Simulation summary

Formula & Symmetry & Method & Atomic volume [A^3/atom] & measured \\
\hline
SrGa₂GeSe₆ & P1 & HSEsol & 26.2 & - \\
Bi2ZnTiO6 & P4mm & HSE06+D3 & 13.1 & - \\
Na₂(OH)I & Pnma & DFT-PBE & 28.1 & - \\
PbF2 & P-62m & DFT-HSE06 & 15.8 & PbF2 (Fm-3m): volume 17.38 Å³/atom (diffraction) \\
YAgSb₂ & P4/nmm & DFT-r2SCAN & 24.6 & - \\
LaPdAu & Pnma & DFT-r2SCAN & 22.5 & - \\
lanthanum vanadite (LaVO₃) & Pnma & r²SCAN+U & 12.1 & volume 12.08 Å³/atom (diffraction) \\
Cs₇PdP₂ & Cmcm & DFT-r2SCAN & 72.5 & - \\